Simulation summary

formula  symmetry  case  theory  remark  ionization potential [eV]  lab value
rhombohedral In2PAs  R3m  (11-20) surface, 8.6 Å film  DFT (LDA)  -  5.19  -
orthorhombic Ge3Si  Imm2  (010) surface, 13.1 Å film, hydrogen-capped  DFT-PBEsol  -  4.24  -
Hg2STe  R3m  (11-20) surface, 4.4 Å film  DFT-PBE  -  5.22  -
tetragonal Cu2SrS2  I4/mmm  (101) surface, 10.7 Å film  r2SCAN+D3(BJ)-ATM  -  4.53  -
rock-salt SnSe  -  (001) surface, 8.9 Å film  DFT-PBE  -  4.33  SnSe (orthorhombic (GeS-type, Pnma)): ionisation energy 4.92 eV ((100) face, XPS secondary cut-off)
orthorhombic AlGa4P5  Imm2  (100) surface, 5.8 Å film  HSE06@PBE  -  5.94  -
CdCl2-type NiCl2  -  sheet, 2 layers  LDA+U  -  7.71  -
alpha-quartz GeO2  P3121  (0001) surface, 11.6 Å film  DFT (LDA)  -  8.62  -
diamond cubic Si  Fd-3m  (111) surface, 9.4 Å film, hydrogen-capped  PW91  -  4.90  -
Pb3STe2  I4/mmm  (100) surface, 8.9 Å film  DFT-PBEsol  -  4.72  -
zinc-blende CdS  F-43m  (110) surface, 12.4 Å film  DFT-r2SCAN  -  6.25  CdS (phase not stated): ionisation energy 6.7 eV (single crystal, (110) face, 1x1 surface)
monoclinic Te2GeO6  P21/c  (010) surface, 10.3 Å film  DFT-PBEsol  -  6.86  -
TeO2  -  (001) film, about 9 Å thick  DFT-PBEsol  -  5.29  -
α-AlAgO2  -  (11-20) surface, 5.8 Å film  DFT-PBEsol  -  5.28  -
monoclinic ZrHf3SSe7  Cm  sheet, 2 layers  PBE+D3(BJ)  -  5.54  -
orthorhombic SnSiO4  Cmmm  (010) surface, 6.4 Å film  DFT-PBE  -  7.35  -
AlGaN2  P-4m2  (100) surface, 4.7 Å film  PBE0  -  6.39  -
SnGeO4  Cmmm  (100) surface, 12.9 Å film  PBE+D3  -  7.94  -
rhombohedral GaInSSe  R3m  sheet, 3 layers  PBE+D3  doubtful  4.89  -
GeSb2Se4  -  sheet  optB88-vdW  doubtful  4.93  -
corundum-type In2O3  -  (0001) surface, 9.7 Å film  HSE06@PBE  -  7.71  In2O3 (Ia-3): ionisation energy 8.15 eV
tetragonal In3P2As  I-4m2  (100) surface, 4.3 Å film  PBE+D3(BJ)  -  5.23  -
hexagonal GaInSe2  P63mc  sheet, 1 layer  PBE+D3(BJ)  doubtful  6.04  -
orthorhombic BaCl2  -  (001) surface, 18.7 Å film  DFT-r2SCAN  -  6.91  -